[r2SCAN+U] monoclinic La4Cu3MoO12 in P21/m, No. 11: volume = 14.9 Å³/atom [observed: La4Cu3MoO12 (Pm): volume = 14.90 Å³/atom (153 K, diffraction)]
[r2SCAN+rVV10] rhombohedral Ta2V3Mn in R-3m, No. 166: bulk modulus = 233 GPa
[r2SCAN+rVV10] Sc2OI3 in C2/m, (100) surface: surface energy = 0.12 J/m2
[G0W0 with the Bethe-Salpeter equation (from r2SCAN)] pyrite-type MgSe2 in Pa-3 (remark: estimated for the indirect exciton, with the direct one at 3.14 eV): calculated optical gap by G0W0 and the Bethe-Salpeter equation = 2.96 eV
[r2SCAN+rVV10, with independent particles] orthorhombic Nd3AsSe2 in Immm, No. 71, gap: HSE06, wavelength: 193, period: 40, width: 12, height: 150: film's refractive index n at 193 nm = 2.08, film's extinction coefficient k at 193 nm = 2.02
[r²SCAN] tetragonal Mg3ZrIr4 in P4/mmm, No. 123: bulk modulus = 173 GPa
[isotropic Eliashberg theory in r2SCAN] hexagonal Sc6BeTe2 in P-62m, No. 189: superconducting temperature by isotropic Eliashberg theory in r2SCAN = 1.6 K
[r²SCAN] cubic TaV3 in Fm-3m, No. 225: spin polarisation of the current, negative for the minority spin = 0.00 %, lowest plasma frequency of any direction = 3.76 eV, highest plasma frequency of any direction = 3.76 eV, resistivity times mean free path = 10.6 10⁻¹⁶ Ω m², resistivity times mean free path, along the best axis = 10.6 10⁻¹⁶ Ω m², resistivity times mean free path, along the worst axis = 10.6 10⁻¹⁶ Ω m²
[phonons at Γ and the response to a field (r2SCAN)] rhombohedral CsSn2(AsO4)3 in R-3, No. 148, temperature: 900, bands: hse06, carriers: holes, doping: 19: static permittivity, as AMSET was given it = 7.6, polar phonon's effective energy = 52 meV
[Boltzmann equation in r2SCAN+rVV10] orthorhombic BaCu2SnSe4 in Ama2, No. 40: share of the lattice thermal conductivity that is tunnelling between modes at 300 K by the Boltzmann equation in r2SCAN = 12.00 %, ratio of the best direction's lattice thermal conductivity to the worst's at 300 K by the Boltzmann equation in r2SCAN = 1.43, lattice thermal conductivity in its worst direction at 300 K by the Boltzmann equation in r2SCAN = 1.08 W/(m K), mean width of the phonons, as a share of their frequency, at 300 K by the Boltzmann equation in r2SCAN = 4.60 %, mean lattice thermal conductivity at 300 K by the Boltzmann equation in r2SCAN = 1.32 W/(m K), mean lattice thermal conductivity in r2SCAN with dispersion forces at 300 K in grains of 20 nm = 0.577 W/(m K)
[r2SCAN+rVV10] Hf3N4 in Pnma, (100) surface: ionization potential = 5.97 eV
[r²SCAN] rhombohedral Hf2AuAl3(02-21) in R-3m, No. 166: work function = 4.11 eV
[an optimally tuned hybrid (PBE-based, with a spin-orbit correction)] monoclinic BiScO3: calculated excess of the least direct gap over the band gap, by the optimally tuned hybrid = 0.16 eV
[r2SCAN0] Ruddlesden–Popper Ba3Zr2O7: electronic permittivity = 3.86, lowest optical vibration at Γ = 70 cm⁻¹, highest vibration at Γ, with the longitudinal shift = 701 cm⁻¹
[r2SCAN+U] HgFe2O4 in Fd-3m: bulk modulus = 165 GPa
[PBEsol, for the best-conducting or the mean polarisation] hexagonal Ho5NiPb3 in P63/mcm, No. 193, wavelength: 300, thickness: 10 (remark: above a zero of ε1 at 0.92 eV that is too damped to count): energy of the lowest plasmon for the best-conducting or the mean polarisation = 13.30 eV